Calculated properties

Lu2V2O7 (space group C2/m)
functional: r2SCAN meta-GGA
remark: the magnetic order is undecided
maximum on-site magnetic moment: 0.77 Bohr magnetons
saturation magnetization: 0.15 T
magnetic energy difference ΔE = E_other − E_FM (lowest-energy other order): 0.0 meV per magnetic atom
experimental value: Lu2V2O7 (Fd-3m): ordered moment = 0.97 μB (powder, for V, 5 K, SQUID saturation moment per V); Lu2V2O7 (pyrochlore, Fd-3m): saturation moment per atom = 0.169 μB (4.2 K)

CsMo3Se3 (space group P6_3/m), Vac_Se^0, in the selenium-rich limit
functional: r2SCAN meta-GGA
defect formation enthalpy ΔH_f: 3.3 eV

CaHf(BO3)2 (space group R-3)
functional: r²SCAN+rVV10
magnetization M: 0.0 μB/atom

BaSrZnWO6 (space group F-43m), (100) surface, atoms: as cut
functional: r²SCAN+rVV10
ionisation potential from a semi-local functional: 3.07 eV
electron affinity at the semilocal level: -0.26 eV

Cr5SiB2 (space group I4/mcm), no spin
functional: r2SCAN meta-GGA
density: 6.47 g/cc
atomisation energy per atom: 4.55 eV atom⁻¹
DOS at the Fermi level: 0.898 per eV per atom

SnMo5O8 (space group P2_1/c)
functional: r²SCAN+U
energy to create one oxygen vacancy on a crystal facet: 3.75 eV

InGa3Sb4 (space group P-43m)
functional: derived from HSE06, and from the study of doping limits (r²SCAN+rVV10, against HSE06's band edges)
separation of the n-type and p-type Fermi-level pinning energies: 1.72 eV

HfMnB3 (space group Cmcm)
functional: r2SCAN meta-GGA
density: 9.33 g/cc
atomisation energy per atom: 6.38 eV atom⁻¹
DOS at the Fermi level: 0.154 per eV per atom

Ba2V2O7 (space group P-1)
functional: r²SCAN+U
density: 4.50 g/cc
decomposition energy (negative if stable): -19 meV/atom

BaIr3Ga2 (space group P6/mmm)
functional: r2SCAN meta-GGA
density: 12.86 g/cc
decomposition energy (negative if stable): 47 meV/atom
atomisation energy per atom: 5.34 eV atom⁻¹
DOS at the Fermi level: 0.50 per eV per atom

PtSe (space group P4_2/mmc)
functional: r²SCANh
magnetization M: 0.0 μB/atom

CdInPSe (space group R3m), Pt_In
functional: the study of a defect (r²SCAN+rVV10, against HSE06's band edges)
defect formation energy at mid-gap under the most favorable growth conditions: 3.53 eV

Ru2TiSi (space group Fm-3m), (110) surface
functional: r2SCAN meta-GGA
specific surface energy: 2.7 J/m2

HfZnAl(010) slab (space group Imma)
functional: r2SCAN meta-GGA
specific surface energy: 1.9 J/m2

La3Al4Si6 (space group P-3m1)
functional: r2SCAN meta-GGA
atomic volume: 22 A^3/atom

KAlO2 (space group I-42d)
functional: HSE06 hybrid DFT
computed E_g: 5.9 eV

BiScTe3 (space group Pnma)
functional: r²SCAN+rVV10
atomic volume: 33 A^3/atom

Cu3POSe3 (space group Cm)
functional: r2SCAN meta-GGA
density: 5.22 g/cc
decomposition energy (negative if stable): 122 meV/atom
atomisation energy per atom: 3.60 eV atom⁻¹

Na3YBr6 (space group P2_1/c)
functional: r²SCAN+rVV10
density: 3.69 g/cc
decomposition energy (negative if stable): 7 meV/atom
atomisation energy per atom: 3.59 eV atom⁻¹

MgZn2Te3 (space group Cc)
functional: the study of doping limits (r²SCAN+rVV10, against HSE06's band edges)
CBM energy minus n-type Fermi-level pinning energy: 0.50 eV
Fermi-level limit for hole doping, measured upward from the top of the valence band: -0.22 eV

BaSrCuSi (space group R3m)
functional: GGA-PBEsol
E_f: -0.3 eV atom⁻¹

sinhalite (MgAlBO4)
functional: HSE06 hybrid DFT
E_f: -2.9 eV atom⁻¹

HfSn (space group P213)
functional: r2SCAN meta-GGA
density: 10.99 g/cc
decomposition energy (negative if stable): 98 meV/atom
atomisation energy per atom: 5.11 eV atom⁻¹
DOS at the Fermi level: 0.86 per eV per atom

IrO3 (space group R-3c), Br_i
functional: r2SCAN meta-GGA
relaxation volume Ω_rel of an interstitial bromine atom: 33.7 Å^3
change in the cell's net magnetic moment due to a single bromine interstitial: 0.44 Bohr magnetons

C6H5O4N2F (space group P2_1/c)
functional: r²SCAN+rVV10
density: 1.86 g/cc
decomposition energy (negative if stable): 192 meV/atom
atomisation energy per atom: 5.07 eV atom⁻¹

NaInS2 (space group R-3m), start: r²SCAN
functional: G₀W₀@r²SCAN
minimum direct G0W0 band gap (r2SCAN starting point): 3.54 eV
r2SCAN-based G0W0 direct–fundamental gap difference: 0.24 eV

La2Mn3ZnGe4 (space group P-4m2)
functional: r2SCAN meta-GGA
atomic volume: 20 A^3/atom

CaMnSi2O6 (space group C2/c)
functional: r²SCAN+U
particle elongation (Gibbs–Wulff construction): 1.19
flatness of the minimum-surface-energy crystal shape: 1.157
surface area fraction of the dominant form on the equilibrium crystal shape: 54 %
Wulff-averaged surface energy: 0.95 J/m2
nanoparticle formation energy (size 5 nm): -2.948 eV atom⁻¹
sphericity of the equilibrium crystal shape: 0.88

Nd2NCl2F (space group Ibam), (010) surface
functional: r2SCAN meta-GGA
specific surface energy: 0.3 J/m2

LuFe2BC (space group Cmcm), (110) surface
functional: r2SCAN meta-GGA
specific surface energy: 2.5 J/m2

Mn6Ga2N (space group P4/mmm)
functional: r2SCAN meta-GGA
magnetization M: 0.8 μB/atom

Sc4ZrN5 (space group Immm), interstitial H
functional: r2SCAN meta-GGA
single-atom hydrogen binding energy in the host: -1.51 eV
relaxation volume Ω_rel of an interstitial hydrogen atom: 2.9 Å^3
change in the cell's net magnetic moment due to a single hydrogen interstitial: 0.00 Bohr magnetons